Simulation summary

Ta2V2CrRh in Cm by DFT-r2SCAN -> ΔEf -0.14 eV atom⁻¹
NbRu4Ge3 in I4/mmm by RPA@PBEsol (remark: doubtful: it includes the strain energy of another functional's geometry) -> ΔEf -0.27 eV atom⁻¹
Ti2PdAgGa4 in Amm2 by WC (remark: doubtful: it includes the strain energy of another functional's geometry) -> ΔEf -0.32 eV atom⁻¹
Sc₂TiGe (scandium titanium germanide) in Cmcm, #63 by WC (remark: doubtful: it includes the strain energy of another functional's geometry) -> ΔEf -0.40 eV atom⁻¹
Ti-Ru compound TiRu in Imma, #74 by DFT-PBEsol -> ΔEf -0.52 eV atom⁻¹; vs expt.: TiRu (Pm-3m): formation enthalpy = -154 kJ/mol, or -0.7981 eV/atom (calorimetry)
ZnAl2HfN4 in I-42m by PET-MAD-S 1.6 (machine-learned potential) -> ΔEf -1.34 eV atom⁻¹
Fe-Pd-Ni compound FePdNi in C2/m, #12 by r2SCAN+rVV10 (remark: doubtful: it includes the strain energy of another functional's geometry) -> ΔEf -0.09 eV atom⁻¹
Ca-Mg-Cu-Ga compound Ca₂MgCu₄Ga₃ in P4̄m2, #115 by PET-OMat-S (machine-learned potential) -> ΔEf -0.27 eV atom⁻¹